crystal & symmetry & system & expt. & theory & remark & result \\
\hline
(11-20) BiSb surface & R3m & 11.2 Å thick film & - & LAK & doubtful: it includes the strain energy of another functional's geometry & surface energy γ 0.37 J m⁻² \\
Hf3ZrS4Se4 & P3m1 & sheet, 1 layer & - & r²SCAN+rVV10 & doubtful & valence band maximum below the vacuum level 6.04 eV \\
TaMo3N4 & C2/m & - & - & PBEsol & - & lattice constant a 12.37 Å; b 2.863 Å; c lattice constant 4.916 Å; ∠(a, c) of the conventional cell 113.4 ° \\
Hf5SiN8 & F-43m & neutral Hf vacancy (4-fold site), 28-atom cell, from the pure elements & - & PET-OMat-S (machine-learned potential) & - & E_form 11.53 eV \\
(100) In2AlN3 surface & Cmc21 & 15.4 Å thick film & - & PET-MAD-S 1.6 (machine-learned potential) & - & surface energy γ 1.63 J m⁻² \\
(11-20) Hg2Zn3S5 surface & R3m & 7.8 Å thick film & - & PBEsol & - & surface energy γ 0.30 J m⁻² \\
Si3Ge5 & P-43m & - & - & GFN1-xTB (tight binding) & - & Hill-averaged shear modulus GH 37.82 GPa; VRH-averaged elastic modulus E 96.95 GPa; alloy formation energy referenced to the Fd-3m phases of silicon and germanium -46.91 meV atom⁻¹; νH 0.282; empirically predicted hardness HV 5.711 GPa; longitudinal wave velocity of the polycrystalline aggregate 5.603 km s⁻¹ \\
Al2AsP & P-4m2 & neutral vacancy on the phosphorus sublattice, relative to the pure elements, supercell of 64 atoms & - & PBE & doubtful: it includes the strain energy of another functional's geometry & E_form 3.97 eV \\
BiSbSeTe2 & R3m & sheet, 1 layer & - & PBE+D3(BJ) & - & formation energy per atom -0.12 eV/atom \\
Pt8Ge3Si5 & Pm & - & - & r²SCAN & - & lattice constant a 5.664 Å; b 7.301 Å; c lattice constant 6.036 Å \\
BaPtP & P213 & selenium atom occupying a phosphorus lattice site, 1/16 substitution & - & r²SCAN & - & ΔE_sub 0.02 eV \\
PdAuPb4 & I422 & - & - & r²SCAN & - & theoretical density 12.54 g cm⁻³; average nearest-neighbor distance 3.017 Å; lattice constant a 7.139 Å; c lattice constant 5.883 Å; average distance from Pd to its 10 nearest neighbors 3.032 Å; average distance from Au to its 10 nearest neighbors 3.032 Å \\
cubic Mg2Ge & - & - & formation enthalpy -0.399 eV/atom (CaF2 type (C1), 298 K) & PBE & - & formation energy per atom -0.21 eV/atom \\
PtNiSi2 & Pmn21 & (010) surface, 10.8 Å film & - & PBE & - & surface energy γ 1.72 J m⁻² \\
(010) Ni2GeSi surface & P21/m & 5.1 Å thick film & - & PBE & - & average nearest-neighbor distance 2.280 Å; film thickness (nucleus to nucleus) 3.439 Å; smallest interatomic separation 2.250 Å \\
Cs3RbAu4 & Im-3m & - & - & r²SCAN & - & calculated bandgap energy 0.84 eV \\
Ga3P2As & P-4m2 & neutral phosphorus-on-arsenic antisite defect, relative to the pure elements, supercell of 24 atoms & - & PBEsol & - & E_form -0.20 eV \\
cubic GaAs & - & - & shear modulus 46.6 GPa, Young's modulus 117 GPa, C11 118.77 GPa (zincblende, single crystal, 298 K, adiabatic), C12 53.72 GPa (zincblende, single crystal, 298 K, adiabatic), C44 59.44 GPa (zincblende, single crystal, 298 K, adiabatic), Poisson's ratio 0.24 & PBE & - & Hill-averaged shear modulus GH 40.03 GPa; VRH-averaged elastic modulus E 98.18 GPa; second-order elastic constant C11 97.35 GPa; second-order elastic constant C12 40.99 GPa; second-order elastic constant C44 50.65 GPa; νH 0.226 \\
HfSSe & - & P substituting for S in a sheet, 14.3% P & - & PW91 & - & E_vac − EF 5.52 eV \\
Cu3SbSe4 & I-42m & Si substituting for Sb, 1 in 4 & - & r²SCAN & - & density of states N(E) averaged over approximately EF ± 0.4 eV 0.346 states/eV per atom \\
(11-20) TaNbC2 surface & P-6m2 & 9.2 Å thick film & - & r²SCAN & - & surface energy γ 2.41 J m⁻² \\
W & Im-3m & - & plasma energy 6.4 eV; W (Im-3m): product of resistivity and mean free path 10.1 10⁻¹⁶ Ω m² (film, by Fuchs' model, Fuchs-Sondheimer fit of resistivity against thickness) & LDA & - & density of states N(E) averaged over approximately EF ± 0.4 eV 0.504 states/eV per atom; directionally averaged bare plasma frequency 7.662 eV; mean ρ0 × λ over crystal directions 8.029 10⁻¹⁶ Ω m² \\
BeZnSe2 & I-42d & - & - & PBE & - & volume 20.2 Å^3/atom \\
ZnCd3O4 & P-43m & - & - & LDA & - & formation energy per atom -1.31 eV/atom \\
Al4PAs2Sb & R3m & neutral vacancy on the arsenic sublattice (site 2 of 2), 32-site supercell & - & PBEsol & doubtful & total magnetization of the cell 0.333 Bohr magnetons; largest atomic spin magnetic moment 0.029 Bohr magnetons \\
(010) YScInN3 surface & Imm2 & 4.7 Å thick film & - & PBEsol & - & valence band maximum below the vacuum level 3.89 eV \\
Al4Se3S & P3m1 & Sn substituting for Al (site 2 of 4), 1 in 16 & - & PBE+D3(BJ) & - & calculated widest band gap in the vicinity of the Fermi level 0.801 eV; calculated gap between the highest occupied and lowest unoccupied levels 0.000 eV \\
(001) rock-salt SnTe surface & Fm-3m & 15.7 Å thick film & - & WC & doubtful: it includes the strain energy of another functional's geometry & surface energy γ 0.27 J m⁻² \\
In2AlGaP4 & Cm & - & - & PET-MAD-S 1.6 (machine-learned potential) & - & compression modulus 71 GPa \\
Zr2Ni & I4/mcm & neutral vacancy on the nickel sublattice, 24-site supercell & - & LDA & - & density of states N(E) averaged over approximately EF ± 0.4 eV 1.070 states/eV per atom \\
W2Mo3S3Se7 & Cm & arsenic atom occupying a sulfur lattice site (site 3 of 3), 1/6 substitution & - & r²SCAN+D3(BJ) & - & lattice constant a 12.75 Å; b 3.287 Å; c lattice constant 14.74 Å; mean distance between the dopant and its 3 nearest neighbours 2.530 Å; per-atom volume change ΔV/V0 -0.654 % \\
(010) Cd2Hg3ZnTe6 surface & Cm & 13.5 Å thick film & - & LDA & - & surface energy γ 0.28 J m⁻² \\